At the r²SCAN level, tungsten digermanide (WGe2) [I4/mmm, tetragonal] (+1% (001) biaxial strain) shows a lowest ω_opt(Γ) (< 0 if imaginary) of 158.3 cm^-1. According to LDA, Sc4TiC4 [I4/m, tetragonal] has a N(E) within ~0.2 eV of EF of 0.637 states/eV per atom. According to r²SCAN, EuMnCoP2 [I-4m2, tetragonal] (remark: doubtful: it relaxed to a cell whose proportions differ from the given one's by over 8%) has a N(E) within ~0.2 eV of EF of 0.454 states/eV per atom, a spin polarization near EF of 47.52 % and a maximum local spin moment of 6.889 Bohr magnetons. At the GGA-PBEsol level, Mg6HfO8 [Fm-3m] shows a lowest ω_opt(Γ) (< 0 if imaginary) of 148.2 cm^-1, an average high-frequency dielectric constant of 3.409, a long-wavelength index of refraction (isotropic average) of 1.846 and a ne − no of 0.000. In experiments on CdO (rocksalt, Fm-3m), the highest zone-centre phonon is 262 cm⁻¹ (infrared measurements). At the GGA-PBEsol level, CsCl-type cadmium oxide (remark: without LO-TO splitting) shows an ω_max(Γ) of 132 cm^-1. At the GGA-PBEsol level, Mn5Si [Cmmm, orthorhombic] shows an isotropic aggregate VP of 6.973 km/s, a vt (polycrystal) of 3.409 km/s and a Debye temperature derived from elastic moduli of 519.1 K. According to EAM (force field), Pt2AuCu [P4mm] has a mean atomic volume of 15 Å³ per atom. At the GGA-PBEsol level, KBaSrO6I [R3, rhombohedral] shows a CBM effective mass of 0.62 mₑ. According to GGA-PBEsol, HfRhNiCu [Pmmm, orthorhombic] (-1.6% (001) biaxial strain) has a lowest ω_opt(Γ) (< 0 if imaginary) of 131.0 cm^-1. At the SevenNet-l3i5 (machine-learned potential) level, Lu2B [Fm-3m] shows a Voigt–Reuss–Hill shear modulus of 29.76 GPa, a VRH Young's modulus of 80.08 GPa, a C11 of 124.9 GPa, a C12 of 57.48 GPa, a C13 of 76.35 GPa and a C33 of 106.2 GPa. According to GGA-PBEsol, NbMoPd [P4/nmm] (-1% biaxial strain in the (001) plane) has a lowest ω_opt(Γ) (< 0 if imaginary) of 106.0 cm^-1. According to HSE03, Ta4W [R-3m, rhombohedral] has a mean atomic volume of 18 Å³ per atom. According to TM, InTeS [Cmcm] (at 1.5 GPa) has a mean atomic volume of 25 Å³ per atom. At the GGA-PBEsol level, ordered HfSi0.5Ge0.5 [Pmn21, orthorhombic] shows a bulk elastic modulus of 150 GPa. According to r²SCAN, TiZn2Ga [P4/mmm, tetragonal] has a mass per unit volume of 7.038 g/cc, a mean nearest-neighbor separation of 2.713 Å, a lattice parameter a of 3.837 Å, a c-axis lattice parameter of 3.979 Å and a mean bond length between the Ti site and its 12 nearest neighbours of 2.747 Å. Experimentally, Ga2O3 (beta, monoclinic, C2/m) has a highest zone-centre phonon of 767.3 cm⁻¹ (293 K, polarized micro-Raman). At the MACE-MPA-0 (machine-learned potential) level, Rh2O3(II)-type gallium(III) oxide (remark: without LO-TO splitting) shows an ω_max(Γ) of 680 cm^-1.